Calculated properties

Al1 Be1 Cu1 Se3 (space group Cm) / DFT (r2SCAN) / atomic volume 20.1 Å^3/atom
Mg3Cu2In (space group P4/mmm) / r2SCAN+SOC / atomic volume 17.7 Å^3/atom
Mg1 Sr1 Zn1 (space group P4/nmm) / DFT (PBEsol) / atomic volume 27.2 Å^3/atom
Al1 Pd1 Pt2 (space group P4/mbm) / optB88-vdW / atomic volume 15.2 Å^3/atom
Al3 Cu1 Sc2 (space group P-6m2) / MACE-MPA-0 (machine-learned potential) / atomic volume 17.8 Å^3/atom
ordered SiTe1.5S0.5 (space group Cm) / r2SCAN+D4 / atomic volume 33.5 Å^3/atom
Cu2 Sn1 Te3 (space group Imm2) / DFT (r2SCAN) / atomic volume 28.7 Å^3/atom
Li5 Pd1 (space group P-62m) / revTPSS / atomic volume 15.9 Å^3/atom
RuO2 (space group P42/mnm), -2.25% biaxial strain in the (001) plane / hybrid DFT (HSE06) / atomic volume 9.9 Å^3/atom; vs observed: unstrained RuO2 (P42/mnm): volume 10.46 Å³/atom (diffraction)
Ca1 Hg1 Ni4 (space group F-43m) / OFR2 / atomic volume 13.9 Å^3/atom
ordered Hf0.5Zr0.5TiP (space group I4mm) / DFT (PBEsol) / atomic volume 15.8 Å^3/atom
C2 Nb1 V1 (space group Pmm2) / hybrid DFT (HSE06) / atomic volume 10.2 Å^3/atom
In1 Ni1 Pt1 Sc1 (space group I-4m2) / HISS / atomic volume 16.3 Å^3/atom
Al3 Ce1 Cu1 (space group Fmm2) / hybrid DFT (HSE06) (remark: doubtful) / atomic volume 19.3 Å^3/atom
B2 CoGa (space group Pm-3m), -1% axial strain in the [001] direction / LAK / atomic volume 12.0 Å^3/atom; vs observed: unstrained CoGa (Pm-3m): volume 11.92 Å³/atom (diffraction)
copper indium diselenide (CuInSe2) (space group P3m1) / N12 / atomic volume 24.4 Å^3/atom; vs observed: CuInSe2 (I-42d): volume 24.30 Å³/atom (293 K, diffraction)
HfMoPtS6 (space group P3m1) / r2SCAN+rVV10+SOC / atomic volume 19.7 Å^3/atom
W2GaC (space group P63/mmc) / revTPSS / atomic volume 13.0 Å^3/atom
sulphur (S) (space group Cmcm) / r2SCAN+D3(BJ) / atomic volume 23.9 Å^3/atom; vs observed: S (Fddd): volume 26.15 Å³/atom (293 K, diffraction)
ordered Sn0.5Ge0.25Si0.25 (space group R3m), (0001) biaxial strain, ε = +1.5% / GFN1-xTB (tight binding) / atomic volume 28.3 Å^3/atom
zinc tungstate (ZnWO4) (space group P2/c), -1.2% axial strain in the [001] direction / SevenNet-0 (machine-learned potential) / atomic volume 11.5 Å^3/atom; vs observed: unstrained ZnWO4 (P2/c): volume 11.07 Å³/atom (293 K, diffraction)
As1 P1 Sr1 (space group Cmcm) / DFT (PBEsol) / atomic volume 23.2 Å^3/atom
Al1 Pd1 Rh1 Zn1 (space group P4mm), at 12 GPa / rSCAN / atomic volume 12.9 Å^3/atom
Hf3 N4 Ta1 (space group Pmm2), +2.25% axial strain in the [100] direction / r2SCAN+D3(BJ)-ATM / atomic volume 11.4 Å^3/atom